{"formula": "CsAsS2", "sg": "R-3m", "xc": "MACE-MPA-0 (machine-learned potential)", "polycrystalline shear modulus in the Voigt-Reuss-Hill approximation [GPa]": 22.05, "Hill Young's modulus EH [GPa]": 56.20, "C11 [GPa]": 73.21, "C12 [GPa]": 21.46, "C13 [GPa]": 26.78, "C33 [GPa]": 78.18}
{"formula": "Cd5ZnS4Se2", "sg": "Cm", "xc": "Stillinger-Weber (force field)", "polycrystalline shear modulus in the Voigt-Reuss-Hill approximation [GPa]": 37.16, "Hill Young's modulus EH [GPa]": 92.88, "Poisson's ratio from the Hill-averaged bulk and shear moduli": 0.250, "longitudinal wave velocity of the polycrystalline aggregate [km s⁻¹]": 4.681, "isotropic aggregate VS [km s⁻¹]": 2.704, "elastic Debye temperature θD [K]": 306.1}
{"formula": "AlTlSb2", "sg": "I-42d", "xc": "PET-MAD-S 1.6 (machine-learned potential)", "polycrystalline shear modulus in the Voigt-Reuss-Hill approximation [GPa]": 21.76, "Hill Young's modulus EH [GPa]": 56.13, "C11 [GPa]": 63.49, "C12 [GPa]": 34.98, "C13 [GPa]": 35.35, "C33 [GPa]": 62.40}
{"formula": "Cs3AgBr4", "sg": "Pm-3m", "xc": "GGA-PBEsol", "polycrystalline shear modulus in the Voigt-Reuss-Hill approximation [GPa]": 6.15, "Hill Young's modulus EH [GPa]": 16.32, "maximum zone-centre phonon frequency ω_max of the modelled cell [cm⁻¹]": 107.8, "Poisson's ratio from the Hill-averaged bulk and shear moduli": 0.327, "longitudinal wave velocity of the polycrystalline aggregate [km s⁻¹]": 2.391, "isotropic aggregate VS [km s⁻¹]": 1.211}
{"formula": "KGaGeSe2S2", "sg": "C2", "xc": "PET-OMAD-S+D3(BJ) (machine-learned potential)", "polycrystalline shear modulus in the Voigt-Reuss-Hill approximation [GPa]": 10.90, "Hill Young's modulus EH [GPa]": 28.14, "maximum zone-centre phonon frequency ω_max of the modelled cell [cm⁻¹]": 383.4, "KGaGeS4–KGaGeSe4 mixing energy (I-4 endmembers as reference) [meV per atom]": 1.616, "Poisson's ratio from the Hill-averaged bulk and shear moduli": 0.291, "longitudinal wave velocity of the polycrystalline aggregate [km s⁻¹]": 3.125}
{"formula": "Ca2Sc2Si2O", "sg": "I4/mmm", "xc": "SevenNet-l3i5 (machine-learned potential)", "polycrystalline shear modulus in the Voigt-Reuss-Hill approximation [GPa]": 35.61, "Hill Young's modulus EH [GPa]": 91.58, "C11 [GPa]": 126.4, "C12 [GPa]": 70.90, "C13 [GPa]": 38.73, "C33 [GPa]": 104.0}
{"formula": "Cd2HgSeTe2", "sg": "Imm2", "xc": "LDA", "polycrystalline shear modulus in the Voigt-Reuss-Hill approximation [GPa]": 15.15, "Hill Young's modulus EH [GPa]": 41.27, "Poisson's ratio from the Hill-averaged bulk and shear moduli": 0.362, "longitudinal wave velocity of the polycrystalline aggregate [km s⁻¹]": 3.214, "isotropic aggregate VS [km s⁻¹]": 1.494, "elastic Debye temperature θD [K]": 159.5}
{"formula": "Mn2IrIn", "sg": "F-43m", "xc": "PET-OMat-S (machine-learned potential)", "remark": "not the ground state", "polycrystalline shear modulus in the Voigt-Reuss-Hill approximation [GPa]": 32.94, "Hill Young's modulus EH [GPa]": 93.30, "C11 [GPa]": 196.0, "C12 [GPa]": 180.5, "C44 [GPa]": 76.54, "Poisson's ratio from the Hill-averaged bulk and shear moduli": 0.416}
{"formula": "Ba2LaAsO6", "sg": "C2/m", "xc": "GGA-PBEsol", "polycrystalline shear modulus in the Voigt-Reuss-Hill approximation [GPa]": 62.03, "Hill Young's modulus EH [GPa]": 162.0, "Poisson's ratio from the Hill-averaged bulk and shear moduli": 0.305, "longitudinal wave velocity of the polycrystalline aggregate [km s⁻¹]": 5.781, "isotropic aggregate VS [km s⁻¹]": 3.060}
{"formula": "CaPbMo2O8", "sg": "I-4", "xc": "PET-MAD-S 1.6 (machine-learned potential)", "polycrystalline shear modulus in the Voigt-Reuss-Hill approximation [GPa]": 32.05, "Hill Young's modulus EH [GPa]": 84.29, "maximum zone-centre phonon frequency ω_max of the modelled cell [cm⁻¹]": 858.8, "PbMoO4–CaMoO4 mixing energy (I41/a endmembers as reference) [meV per atom]": 8.519, "Poisson's ratio from the Hill-averaged bulk and shear moduli": 0.315, "longitudinal wave velocity of the polycrystalline aggregate [km s⁻¹]": 4.592}
{"formula": "BaSr7Sn16", "sg": "Pm", "xc": "r²SCAN", "polycrystalline shear modulus in the Voigt-Reuss-Hill approximation [GPa]": 14.75, "Hill Young's modulus EH [GPa]": 37.01, "maximum zone-centre phonon frequency ω_max of the modelled cell [cm⁻¹]": 194.5, "BaSn2–SrSn2 mixing energy (Pnma endmembers as reference) [meV per atom]": 9.156, "Poisson's ratio from the Hill-averaged bulk and shear moduli": 0.254, "longitudinal wave velocity of the polycrystalline aggregate [km s⁻¹]": 2.881}
{"formula": "ReAlB4", "sg": "P6/mmm", "xc": "MACE-MPA-0 (machine-learned potential)", "polycrystalline shear modulus in the Voigt-Reuss-Hill approximation [GPa]": 101.6, "Hill Young's modulus EH [GPa]": 280.4, "C11 [GPa]": 653.1, "C12 [GPa]": 316.4, "C13 [GPa]": 262.3, "C33 [GPa]": 543.6}
{"formula": "MgScPdSn", "sg": "F-43m", "xc": "PET-OMAD-S (machine-learned potential)", "polycrystalline shear modulus in the Voigt-Reuss-Hill approximation [GPa]": 22.07, "Hill Young's modulus EH [GPa]": 60.86, "C11 [GPa]": 93.80, "C12 [GPa]": 78.47, "C44 [GPa]": 43.24, "Poisson's ratio from the Hill-averaged bulk and shear moduli": 0.379}
{"formula": "K2LiAgThO4", "sg": "Cm", "xc": "GGA-PBEsol", "polycrystalline shear modulus in the Voigt-Reuss-Hill approximation [GPa]": 16.89, "Hill Young's modulus EH [GPa]": 45.19, "Poisson's ratio from the Hill-averaged bulk and shear moduli": 0.338, "longitudinal wave velocity of the polycrystalline aggregate [km s⁻¹]": 3.548, "isotropic aggregate VS [km s⁻¹]": 1.756}
{"formula": "Ge4S3Te", "sg": "C2/m", "xc": "GGA-PBEsol", "polycrystalline shear modulus in the Voigt-Reuss-Hill approximation [GPa]": 44.03, "Hill Young's modulus EH [GPa]": 108.1, "Poisson's ratio from the Hill-averaged bulk and shear moduli": 0.228, "longitudinal wave velocity of the polycrystalline aggregate [km s⁻¹]": 4.914, "isotropic aggregate VS [km s⁻¹]": 2.917, "elastic Debye temperature θD [K]": 350.6}
{"formula": "Hg5S3Te2", "sg": "I-4m2", "xc": "LDA", "polycrystalline shear modulus in the Voigt-Reuss-Hill approximation [GPa]": 14.33, "Hill Young's modulus EH [GPa]": 39.64, "C11 [GPa]": 85.35, "C12 [GPa]": 37.10, "C13 [GPa]": 50.29, "C33 [GPa]": 62.89}
{"formula": "BaAgO2", "sg": "Cmmm", "xc": "MACE-MPA-0 (machine-learned potential)", "polycrystalline shear modulus in the Voigt-Reuss-Hill approximation [GPa]": 26.43, "Hill Young's modulus EH [GPa]": 69.86, "Poisson's ratio from the Hill-averaged bulk and shear moduli": 0.322, "longitudinal wave velocity of the polycrystalline aggregate [km s⁻¹]": 4.021, "isotropic aggregate VS [km s⁻¹]": 2.062, "elastic Debye temperature θD [K]": 259.9}
{"formula": "SrHg2O3", "sg": "Immm", "xc": "MACE-MPA-0 (machine-learned potential)", "polycrystalline shear modulus in the Voigt-Reuss-Hill approximation [GPa]": 22.94, "Hill Young's modulus EH [GPa]": 63.22, "Poisson's ratio from the Hill-averaged bulk and shear moduli": 0.378, "longitudinal wave velocity of the polycrystalline aggregate [km s⁻¹]": 3.598, "isotropic aggregate VS [km s⁻¹]": 1.594, "elastic Debye temperature θD [K]": 210.6}
{"formula": "ScZr2Al", "sg": "P4/mmm", "xc": "SevenNet-l3i5 (machine-learned potential)", "polycrystalline shear modulus in the Voigt-Reuss-Hill approximation [GPa]": 28.13, "Hill Young's modulus EH [GPa]": 76.10, "C11 [GPa]": 116.6, "C12 [GPa]": 77.75, "C13 [GPa]": 69.03, "C33 [GPa]": 110.3}
{"formula": "Mo2AuC", "sg": "R3m", "xc": "PET-OMAD-S (machine-learned potential)", "polycrystalline shear modulus in the Voigt-Reuss-Hill approximation [GPa]": 84.65, "Hill Young's modulus EH [GPa]": 225.4, "C11 [GPa]": 334.3, "C12 [GPa]": 151.9, "C13 [GPa]": 173.6, "C33 [GPa]": 339.5}
{"formula": "Cu2TlAlSe4", "sg": "I-4", "xc": "GGA-PBEsol", "polycrystalline shear modulus in the Voigt-Reuss-Hill approximation [GPa]": 23.08, "Hill Young's modulus EH [GPa]": 61.77, "C11 [GPa]": 82.79, "C12 [GPa]": 54.35, "C13 [GPa]": 54.14, "C33 [GPa]": 81.40}
{"formula": "tellurium (Te)", "sg": "C2", "xc": "PET-OMAD-S (machine-learned potential)", "polycrystalline shear modulus in the Voigt-Reuss-Hill approximation [GPa]": 27.01, "Hill Young's modulus EH [GPa]": 63.72, "Poisson's ratio from the Hill-averaged bulk and shear moduli": 0.179, "longitudinal wave velocity of the polycrystalline aggregate [km s⁻¹]": 3.222, "isotropic aggregate VS [km s⁻¹]": 2.014, "elastic Debye temperature θD [K]": 208.4, "observed": "Te (P3121): shear modulus 15.7 GPa (291 K), Young's modulus 41 GPa, longitudinal speed of sound 2610 m/s; Te (P3221): transverse speed of sound 1.41 km/s (polycrystal, 98% dense, ultrasonic pulse-echo), Debye temperature 152 K (calorimetric, handbook value); Te (hexagonal, P3121): Poisson's ratio 0.33"}
{"formula": "TiMnRhSi", "sg": "F-43m", "xc": "optB88-vdW", "polycrystalline shear modulus in the Voigt-Reuss-Hill approximation [GPa]": 107.0, "Hill Young's modulus EH [GPa]": 276.4, "C11 [GPa]": 379.9, "C12 [GPa]": 141.0, "C44 [GPa]": 99.52}
{"formula": "InGa2Sb3", "sg": "C222", "xc": "GGA-PBEsol", "polycrystalline shear modulus in the Voigt-Reuss-Hill approximation [GPa]": 26.31, "Hill Young's modulus EH [GPa]": 66.73, "Poisson's ratio from the Hill-averaged bulk and shear moduli": 0.268, "theoretical Vickers hardness (Hv, empirical model) [GPa]": 3.972, "longitudinal wave velocity of the polycrystalline aggregate [km s⁻¹]": 3.845, "isotropic aggregate VS [km s⁻¹]": 2.163}
{"formula": "ruthenium monoboride (RuB)", "sg": "Immm", "xc": "PET-OMAD-S (machine-learned potential)", "polycrystalline shear modulus in the Voigt-Reuss-Hill approximation [GPa]": 122.0, "Hill Young's modulus EH [GPa]": 320.6, "total energy with respect to the P-6m2 structure [meV per atom]": 22.27, "Poisson's ratio from the Hill-averaged bulk and shear moduli": 0.314, "longitudinal wave velocity of the polycrystalline aggregate [km s⁻¹]": 6.997, "isotropic aggregate VS [km s⁻¹]": 3.647}
{"formula": "HfTa2Mo", "sg": "P4/mmm", "xc": "PET-MAD-S 1.6 (machine-learned potential)", "polycrystalline shear modulus in the Voigt-Reuss-Hill approximation [GPa]": 67.15, "Hill Young's modulus EH [GPa]": 173.8, "C11 [GPa]": 239.9, "C12 [GPa]": 98.14, "C13 [GPa]": 103.3, "C33 [GPa]": 184.8}
{"formula": "La2Al2TeSe3", "sg": "Pm", "xc": "GGA-PBEsol", "polycrystalline shear modulus in the Voigt-Reuss-Hill approximation [GPa]": 39.63, "Hill Young's modulus EH [GPa]": 98.14, "Poisson's ratio from the Hill-averaged bulk and shear moduli": 0.238, "longitudinal wave velocity of the polycrystalline aggregate [km s⁻¹]": 4.442, "isotropic aggregate VS [km s⁻¹]": 2.604, "elastic Debye temperature θD [K]": 295.0}
{"formula": "Cs4Zn4As3P", "sg": "Imm2", "xc": "MACE-MPA-0 (machine-learned potential)", "polycrystalline shear modulus in the Voigt-Reuss-Hill approximation [GPa]": 18.91, "Hill Young's modulus EH [GPa]": 46.41, "maximum zone-centre phonon frequency ω_max of the modelled cell [cm⁻¹]": 260.5, "CsZnP–CsZnAs mixing energy (P63/mmc endmembers as reference) [meV per atom]": 3.557, "Poisson's ratio from the Hill-averaged bulk and shear moduli": 0.227, "longitudinal wave velocity of the polycrystalline aggregate [km s⁻¹]": 3.405}
{"formula": "ScAl2N3", "sg": "I-4m2", "xc": "WC", "polycrystalline shear modulus in the Voigt-Reuss-Hill approximation [GPa]": 67.82, "Hill Young's modulus EH [GPa]": 180.4, "C11 [GPa]": 323.6, "C12 [GPa]": 54.25, "C13 [GPa]": 148.5}
{"formula": "SrZn2AlSi", "sg": "Imm2", "xc": "PET-OMat-S (machine-learned potential)", "polycrystalline shear modulus in the Voigt-Reuss-Hill approximation [GPa]": 41.94, "Hill Young's modulus EH [GPa]": 101.2, "Poisson's ratio from the Hill-averaged bulk and shear moduli": 0.206, "longitudinal wave velocity of the polycrystalline aggregate [km s⁻¹]": 5.000, "isotropic aggregate VS [km s⁻¹]": 3.041, "elastic Debye temperature θD [K]": 368.3}
{"formula": "ScWV4", "sg": "F-43m", "xc": "GGA-PBEsol", "polycrystalline shear modulus in the Voigt-Reuss-Hill approximation [GPa]": 18.39, "Hill Young's modulus EH [GPa]": 53.34, "C11 [GPa]": 197.6, "C12 [GPa]": 168.4, "C44 [GPa]": 21.46, "Poisson's ratio from the Hill-averaged bulk and shear moduli": 0.450}
{"formula": "CuAu2In", "sg": "P4/mmm", "xc": "PET-OMat-S (machine-learned potential)", "polycrystalline shear modulus in the Voigt-Reuss-Hill approximation [GPa]": 19.40, "Hill Young's modulus EH [GPa]": 54.78, "C11 [GPa]": 128.4, "C12 [GPa]": 83.96, "C13 [GPa]": 95.55, "C33 [GPa]": 129.6}